{"compound": "Mg2GeHfO6", "space_group": "R3, No. 146", "method": "DFT (PBEsol)", "enthalpy of formation [eV per atom]": -2.7}
{"compound": "As", "space_group": "Imma", "system": "at 2 GPa", "method": "PBE+rVV10L", "D(E) averaged from about 0.4 eV below to about 0.4 eV above EF [states/eV per atom]": 0.145}
{"compound": "3R-MoSe2", "method": "GFN1-xTB (tight binding)", "remark": "doubtful: it relaxed to a cell whose proportions differ from the given one's by over 8%", "hole effective mass mh* harmonically averaged over directions [m0]": 1.268, "experimental value": "MoSe2 (phase not stated): hole mass = 0.67 m_e (monolayer, spin-resolved, lighter of two spin-split valence bands)"}
{"compound": "Sc2Sb2SeS2Te3", "system": "sheet", "method": "HSEsol", "computed Eg [eV]": 1.2}
{"compound": "NbTiSr2O6", "space_group": "P4/mmm, No. 123", "method": "rSCAN", "computed Eg [eV]": 0.0}
{"compound": "Mn4ZnFe3O12", "space_group": "R-3, No. 148", "method": "PBE+U", "enthalpy of formation [eV per atom]": -1.7}
{"compound": "ordered Cd0.5Hg0.5S0.5Se0.5", "space_group": "P3m1, No. 156", "method": "DFT (PBE)", "remark": "doubtful", "single-crystal elastic constant C44 [GPa]": 12.35, "Poisson's ratio (Hill)": 0.364, "speed of sound (longitudinal, polycrystalline) [km s⁻¹]": 3.266, "transverse sound velocity vt of the polycrystalline aggregate [km s⁻¹]": 1.511, "Debye temperature from elastic wave velocities [K]": 166.1}
{"compound": "CuNiIr", "space_group": "P3m1, No. 156", "method": "DFT (PBE)", "D(E) averaged from about 0.2 eV below to about 0.2 eV above EF [states/eV per atom]": 1.182, "Fermi velocity averaged over the Fermi surface [10⁵ m/s]": 2.779, "spin polarization ratio near the Fermi energy [%]": -15.91, "highest spin magnetic moment among all atomic sites [μB]": 0.492}
{"compound": "WTaC2", "space_group": "R-3m, No. 166", "system": "+2.4% uniaxial strain along [1-100], other dimensions held", "method": "DFT (PBE)", "remark": "doubtful: the k-mesh, or the interpolation on it, may be too coarse", "D(E) averaged from about 0.2 eV below to about 0.2 eV above EF [states/eV per atom]": 0.398}
{"compound": "AgScRb2Br6", "space_group": "P4/mmm, No. 123", "system": "P4/mmm order with 33% unlike pairs", "method": "DFT (PBE)", "volume per atom [Å^3/atom]": 35}
{"compound": "ordered W0.75Mo0.25S2", "space_group": "P-6m2, No. 187", "system": "+4.5% biaxial strain in the (0001) plane", "method": "PET-OMAD-S+D3(BJ) (machine-learned potential)", "E(ε) − E(0) [meV per atom]": 60.60, "mean in-plane normal stress in the tension-positive convention [GPa]": 12.18}
{"compound": "Ni4Pt3CoSi8", "space_group": "Cm, No. 8", "method": "SevenNet-0 (machine-learned potential)", "volume per atom [Å^3/atom]": 13}
{"compound": "Nb2Al3C4", "space_group": "P63/mmc", "method": "SevenNet-l3i5 (machine-learned potential)", "GH [GPa]": 91.77, "Young's modulus (Voigt–Reuss–Hill average) [GPa]": 240.8, "single-crystal elastic constant C11 [GPa]": 369.4, "single-crystal elastic constant C12 [GPa]": 214.9, "single-crystal elastic constant C13 [GPa]": 120.4, "single-crystal elastic constant C33 [GPa]": 303.8}
{"compound": "Zn2BaPAs", "space_group": "P3m1, No. 156", "system": "on the lattice of SrZn2PAs", "method": "DFT (r2SCAN)", "computed Eg [eV]": 0.8}
{"compound": "h-BN", "space_group": "P63/mmc, No. 194", "system": "+1% biaxial strain in the (0001) plane, other dimensions held", "method": "HSE06@PBE", "computed smallest direct gap [eV]": 4.763, "experimental value": "BN (hexagonal (h-BN), P63/mmc): smallest direct gap = 6.4 eV (film, 300 K, photocurrent spectroscopy)"}
{"compound": "VTiO3", "space_group": "R3c, No. 161", "system": "-2.4% biaxial strain in the (11-20) plane", "method": "PET-OMat-S+D3(BJ) (machine-learned potential)", "volume per atom [Å^3/atom]": 10}
{"compound": "Al5CuNi2", "space_group": "Pm, No. 6", "method": "rSCAN", "D(E) averaged from about 0.2 eV below to about 0.2 eV above EF [states/eV per atom]": 0.340}
{"compound": "NiCr6Ho3C2", "space_group": "Ama2, No. 40", "method": "DFT (PBE)", "remark": "4f levels left out", "computed lowest unoccupied minus highest occupied band energy on the Brillouin-zone sampling grid (can exceed the band gap, 0 if smaller than 0.1 eV) [eV]": 0.00}
{"compound": "HfSe2", "system": "nanosheet, +1.6% uniaxial strain in its plane, at right angles to a shortest lattice vector", "method": "MACE-MPA-0 (machine-learned potential)", "remark": "without LO-TO splitting", "highest Γ-point phonon frequency [1/cm]": 205}
{"compound": "SnZrPb2O6", "space_group": "Fm-3m, No. 225", "system": "at 7.5 GPa", "method": "DFT (PBEsol)", "volume per atom [Å^3/atom]": 13}
{"compound": "AlCuNi", "space_group": "I4mm, No. 107", "system": "+1% biaxial strain in the (100) plane", "method": "DFT (PBEsol)", "length of lattice vector c [Å]": 8.357, "density [g/cc]": 7.066, "average nearest-neighbor distance [Å]": 2.452, "shortest bond length from Cu to its first coordination sphere [Å]": 2.495, "d_max from Cu to its first coordination shell [Å]": 2.938}
{"compound": "2H-AlP", "system": "-3.6% biaxial strain in the (11-20) plane", "method": "DFT (r2SCAN)", "min. optical phonon freq. at Γ (imag. as negative) [1/cm]": 101.7}
{"compound": "Al2ScLaO6", "space_group": "P-3m1, No. 164", "system": "+0.5% biaxial strain in the (10-10) plane", "method": "DFT (PBE)", "electron effective mass [m0]": 0.41}
{"compound": "ordered In0.5Ga0.5Te", "system": "nanosheet", "method": "DFT (PBE)", "average nearest-neighbor distance [Å]": 2.717, "vertical distance between the top and bottom atoms [Å]": 5.324, "a [Å]": 4.239, "mean Te-site bond distance (CN = 3) [Å]": 2.792}
{"compound": "rhombohedral CsGeCl3", "system": "-1.5% biaxial strain in the (0001) plane", "method": "DFT (r2SCAN)", "computed Eg [eV]": 2.3}
{"compound": "ordered Ge0.75Si0.25O2", "space_group": "Pmm2, No. 25", "method": "DFT (r2SCAN)", "configurational energy (Immm ordering taken as zero) [meV per atom]": 3.483}
{"compound": "Mo3TiS8", "space_group": "Imm2, No. 44", "method": "DFT (LDA)", "enthalpy of formation [eV per atom]": -1.3}
{"compound": "NbLaBa2O6", "space_group": "Fm-3m, No. 225", "method": "DFT (PBE)", "remark": "without LO-TO splitting", "highest Γ-point phonon frequency [1/cm]": 773}
{"compound": "ScNbSi2", "space_group": "Pmc21", "system": "-1% biaxial strain in the (001) plane", "method": "DFT (PBE)", "computed Eg [eV]": 0.0}
{"compound": "ordered InAs0.75P0.25", "space_group": "P-43m, No. 215", "method": "revTPSS", "volume per atom [Å^3/atom]": 28}
{"compound": "L10-ordered GaMn", "system": "+1.5% biaxial strain in the (001) plane, other dimensions held", "method": "LAK", "D(E) averaged from about 0.2 eV below to about 0.2 eV above EF [states/eV per atom]": 0.573, "Fermi velocity averaged over the Fermi surface [10⁵ m/s]": 5.215, "spin polarization ratio near the Fermi energy [%]": -29.21, "highest spin magnetic moment among all atomic sites [μB]": 3.311}
{"compound": "ferroelectric orthorhombic ZrO2", "system": "+2% biaxial strain in the (100) plane", "method": "PET-MAD-S 1.6+D3(BJ) (machine-learned potential)", "volume per atom [Å^3/atom]": 12, "experimental value": "unstrained ZrO2 (Pca21): volume = 11.28 Å³/atom (diffraction)"}